Computed values

According to DFT-r2SCAN, Mo2NiAs in C2/m has a bulk modulus B of 234 GPa.
At the r2SCAN+rVV10 level, A15 V₃Si shows a bulk modulus B of 210 GPa. In experiments on it, the bulk modulus is 171 GPa (300 K).
According to r2SCAN+rVV10, ZnNa₂SiO₄ in Pc has a bulk modulus B of 87 GPa.
At the r2SCAN+rVV10 level, Pd₃Cs₂S₄ in Fmmm shows a bulk modulus B of 30 GPa.
According to r2SCAN+U+rVV10, orthorhombic perovskite VNdO₃ has a bulk modulus B of 193 GPa.
At the r2SCAN+U+rVV10 level, V₆Cu₁₁O₂₆ in P1̄ shows a bulk modulus B of 88 GPa.
At the DFT-r2SCAN level, TiSc₂N₃ in I4/mmm shows a bulk modulus B of 235 GPa.
At the DFT-r2SCAN level, Ta₂LaSrO₃N₃ in P1 shows a bulk modulus B of 168 GPa.
According to r2SCAN+D4, Hf₃Se₂ in I4/mmm has a bulk modulus B of 61 GPa.
At the DFT-r2SCAN level, RuYSi in P4/nmm shows a bulk modulus B of 111 GPa.
At the DFT-r2SCAN level, Ni₇TaP₂ in I4/mmm shows a bulk modulus B of 215 GPa.
At the r2SCAN+rVV10 level, PbRh₂Gd₂ in Immm shows a bulk modulus B of 108 GPa.
According to DFT-r2SCAN, Ag₈NbB₇C₃₂N₃₂ in R3 has a bulk modulus B of 12 GPa.
At the r2SCAN+rVV10 level, NbHTe₂ in R3m shows a bulk modulus B of 43 GPa.
According to DFT-r2SCAN, Mo₁₇NiN₃₆ in R3m has a bulk modulus B of 336 GPa.
According to DFT-r2SCAN, Ta8Os in R-3 has a bulk modulus B of 222 GPa.
At the DFT-r2SCAN level, Zr2TcRh in Fm-3m shows a bulk modulus B of 183 GPa.
At the r2SCAN+rVV10 level, ordered Ba₁.₅Ca₀.₅Ge in Ibam shows a bulk modulus B of 23 GPa.
According to r2SCAN+U, Mo₁₂In₁₁YO₄₈ in Cmmm has a bulk modulus B of 204 GPa.
At the r2SCAN+rVV10 level, trechmannite (AgAsS₂) shows a bulk modulus B of 38 GPa.
At the DFT-r2SCAN level, CdAuLa in P6̄2m shows a bulk modulus B of 74 GPa.
At the r2SCAN+rVV10 level, Pd₃Se₄ in Fd3̄m shows a bulk modulus B of 102 GPa.
At the r2SCAN+U level, WFe₂O₆ in Pbcn shows a bulk modulus B of 206 GPa.
According to DFT-r2SCAN, Zr₃₂SiTe₃₁ in Cm has a bulk modulus B of 91 GPa.
At the DFT-r2SCAN level, Ce₄Sb₃ in I4̄3d shows a bulk modulus B of 56 GPa.
At the DFT-r2SCAN level, rock-salt BaO in Fm-3m shows a bulk modulus B of 76 GPa. When it is measured, the bulk modulus is 70.7 GPa (298 K, adiabatic).
According to DFT-r2SCAN, CuNi₂Li₅N₃ in Amm2 has a bulk modulus B of 79 GPa.
At the DFT-r2SCAN level, NaCaLuF6 in P3 shows a bulk modulus B of 92 GPa.
According to DFT-r2SCAN, GaLi₃Cs₂O₄ in Ibam has a bulk modulus B of 52 GPa.
At the DFT-r2SCAN level, Ir₂W in Cmcm shows a bulk modulus B of 371 GPa.
According to DFT-r2SCAN, RhDyH₂ in P4/mmm has a bulk modulus B of 127 GPa.
At the DFT-r2SCAN level, MoGa2 in Cmcm shows a bulk modulus B of 164 GPa.